DFT results

HISS run on Co₄FePd (P6/mmm, No. 191) finished: net magnetic moment μ = 1.8 μB/atom
DFT-PBEsol run on C4H14Cl2CoN2O6 (P21/c) finished: net magnetic moment μ = 0.1 μB/atom
DFT-PBEsol run on CoRu₅Sn₆ (C2/m, No. 12), biaxial ε_∥ = +2.4%, (001) plane finished: net magnetic moment μ = 0.2 μB/atom
DFT-PBEsol run on HfZrVSe6 (P3m1) finished: net magnetic moment μ = 0.2 μB/atom
HISS run on Mn3FePt4 (P4/mmm) (remark: not the ground state) finished: net magnetic moment μ = 2.3 μB/atom
PBE+U run on Ba₂GdMoO₆ (P1̄, No. 2) finished: net magnetic moment μ = 0.0 μB/atom
r2SCAN+SOC run on Co₂GaTa (P4/mmm, No. 123) finished: net magnetic moment μ = 0.5 μB/atom
DFT-PBEsol run on La₂MnO₄ (Cmce, No. 64), fixed La₂CuO₄ cell finished: net magnetic moment μ = 0.5 μB/atom
AM05 run on C₆Cs₂LiN₆Ru (Fm3̄m, No. 225) finished: net magnetic moment μ = 0.1 μB/atom
BEEF-vdW run on Ba₃Nb₂NiO₉ (P3̄m1, No. 164) finished: net magnetic moment μ = 0.1 μB/atom; vs experiment: saturation moment per atom = 0.1467 μB (polycrystal, in a saturating field, 1.4 K, high-field DC magnetization)
HSE12s run on α′-CoFe, -0.8% uniaxial strain parallel to [001] finished: net magnetic moment μ = 2.5 μB/atom; vs experiment: unstrained CoFe (CuZn type, Pm-3m): saturation moment per atom = 2.35 μB (0 K, ordered state)
DFT-r2SCAN run on MoSe₆VW (P3m1, No. 156), fixed NbWMoSe₆ cell finished: net magnetic moment μ = 0.1 μB/atom
DFT-PBEsol run on Cr₄InNiSe₈ (F4̄3m, No. 216) (remark: doubtful) finished: net magnetic moment μ = 0.8 μB/atom
optB88-vdW run on Fe₅Sc₄Zr (P4/mmm, No. 123), P = 6 GPa finished: net magnetic moment μ = 0.2 μB/atom
DFT-HSE06 run on GaMnMo₄Se₈ (F4̄3m, No. 216), biaxial ε_∥ = -3%, (111) plane finished: net magnetic moment μ = 0.3 μB/atom
r2SCAN+SOC run on C₁₄H₈Fe₂N₆O₄S₄ (P1̄, No. 2), P = 8 GPa finished: net magnetic moment μ = 0.1 μB/atom